Computed values

The neutral O vacancy (next to 1 Sn and 1 Zr) in Ba2ZrSnO6 (space group P4/mmm, No. 123) (30-atom cell, from the pure elements) was studied in SevenNet-l3i5 (machine-learned potential), where its ΔEf equals 4.23 eV.
The (001) surface of ε-FeSi (space group P213) (4.5 Å film) was studied in DFT-PBE (remark: doubtful), where its E_vac − E_VBM equals 4.69 eV.
Within PET-OMat-S+D3(BJ) (machine-learned potential), a neutral native S interstitial in CdHg2S3 (space group P3m1, No. 156) (24-atom cell, from the pure elements) is found to have a ΔEf of 1.11 eV.
HgIn2Se4 (space group C2, No. 5) was studied in PBE0@PBE, where its theoretical energy band gap equals 2.07 eV. Experimentally, HgIn2Se4 (I-4) has a band gap of 1.58 eV (experimental column of Table 2).
Within DFT-PBE, full-Heusler VCo2Si is found to have a magnetic moment of 0.73 Bohr magnetons per atom.
A sheet of Zr2S3Se was studied in DFT-PBE, where its E_vac − E_VBM equals 5.99 eV.
A two-dimensional crystal of HfSn3Se8 (space group P-3m1, No. 164) (3 layers) was studied in PBE+D3(BJ), where its energy of cleavage equals 0.39 J m-2.
Within SevenNet-0 (machine-learned potential), NaInF4 (space group R-3m, No. 166) is found to have a ΔEf of -2.57 eV per atom.
Within DFT (r2SCAN), Ir2Al9 (space group P21/c, No. 14) (remark: doubtful: it includes the strain energy of another functional's geometry) is found to have a ΔEf of -0.55 eV per atom.
Within SevenNet-l3i5+D3(BJ) (machine-learned potential), a two-dimensional crystal of CdI2-type SnSe2 (2 layers) is found to have an energy of cleavage of 0.34 J m-2.
Ta3NbV2AsP5 (space group Cm) was studied in DFT-PBEsol, where its ΔEf equals -0.91 eV per atom.
A two-dimensional crystal of InS was studied in HSE06@PBE, where its CBM depth below vacuum equals 4.10 eV.
Within PBE+D3(BJ), a neutral native O interstitial in CdAs2O6 (space group P-31m, No. 162) (27-atom cell, from the pure elements) (remark: doubtful: it includes the strain energy of another functional's geometry) is found to have a ΔEf of 2.46 eV.
CsRbSe3 (space group Cmc21, No. 36) was studied in DFT-PBEsol, where its electron effective mass equals 0.45 m_e.
Within PBEsol+D3(BJ), a two-dimensional crystal of Bi6Sb2SeS11 (remark: doubtful: it includes the strain energy of another functional's geometry) is found to have a mixing enthalpy ΔH_mix with respect to Bi3SbSe6 and Bi3SbS6 in the same 2D structure of 9.043 meV/atom.
Within DFT (r2SCAN), Cu at the Be position in beta-quartz BeF2 (1 in 9) is found to have a net μ_spin per cell of 1 Bohr magnetons and a maximum spin magnetic moment on a single atom of 0.777 Bohr magnetons.